Calculations on GeSn9 (R3m) (+1.5% biaxial strain in the (0001) plane) with DFT (PBEsol) (remark: without LO-TO splitting) yield a highest Γ-point phonon frequency of 204 1/cm.
With DFT (PBEsol), we obtain for tetragonal tantalum silicide (TaSi) (I41md, tetragonal) (remark: without LO-TO splitting) a highest Γ-point phonon frequency of 394 1/cm.
Calculations on TaGa (Cmcm) with r2SCAN meta-GGA (remark: without LO-TO splitting) yield a highest Γ-point phonon frequency of 302 1/cm.
Calculations on cubic tantalum indium fluoride (TaInF6) (Fm-3m, cubic) with SevenNet-l3i5 (machine-learned potential) (remark: without LO-TO splitting) yield a highest Γ-point phonon frequency of 647 1/cm.
With DFT (PBEsol), we obtain for rhombohedral ZrGe5N8 (R-3m, rhombohedral) (remark: without LO-TO splitting) a highest Γ-point phonon frequency of 829 1/cm.
With r2SCAN meta-GGA, we obtain for tetragonal Ti8Si5C (I-4, tetragonal) (remark: without LO-TO splitting) a highest Γ-point phonon frequency of 542 1/cm.
Calculations on monoclinic Al2In3SbS6 (C2/m, monoclinic) with DFT (PBEsol) (remark: without LO-TO splitting) yield a highest Γ-point phonon frequency of 341 1/cm.
Calculations on monoclinic Zn2Mg3STe4 (Cm, monoclinic) with PET-MAD-S 1.6 (machine-learned potential) (remark: without LO-TO splitting) yield a highest Γ-point phonon frequency of 323 1/cm.
Calculations on CrB-type YSi (Cmcm) (-4.5% uniaxial strain along [010]) with DFT-LDA (remark: without LO-TO splitting) yield a highest Γ-point phonon frequency of 382 1/cm.
Calculations on tetragonal Ca2SrBaSb2O (I4mm, tetragonal) ((001) plane strained biaxially by -2.4%) with r2SCAN meta-GGA (remark: without LO-TO splitting) yield a highest Γ-point phonon frequency of 306 1/cm.
With PET-OMAD-S (machine-learned potential), we obtain for Sn3Ge2C (I-4m2) (+2% uniaxial strain along [001], other dimensions held) (remark: without LO-TO splitting) a highest Γ-point phonon frequency of 449 1/cm.
In the lab, Cu3N (cubic anti-ReO3, Pm-3m) shows a highest zone-centre phonon of 629.1 cm⁻¹ (film, FTIR reflectivity and transmissivity). Calculations on anti-ReO3 Cu3N ((110) plane strained biaxially by +2.4%) with r2SCAN meta-GGA (remark: without LO-TO splitting) yield a highest Γ-point phonon frequency of 683 1/cm.
With r2SCAN meta-GGA, we obtain for rhombohedral Mg3Sb2O8 (R-3m, rhombohedral) (remark: without LO-TO splitting) a highest Γ-point phonon frequency of 768 1/cm.
With r2SCAN+D3(BJ), we obtain for rhombohedral SbN9 (R-3, rhombohedral) (under 8 GPa) (remark: without LO-TO splitting) a highest Γ-point phonon frequency of 2249 1/cm.
With MACE-MPA-0 (machine-learned potential), we obtain for cubic Ti-Co-In compound TiCo2In (Fm-3m, cubic) (remark: without LO-TO splitting) a highest Γ-point phonon frequency of 217 1/cm.
Calculations on hexagonal vanadium gallium tin carbide (V4GaSnC2) (P-6m2, hexagonal) with r2SCAN meta-GGA (remark: without LO-TO splitting) yield a highest Γ-point phonon frequency of 670 1/cm.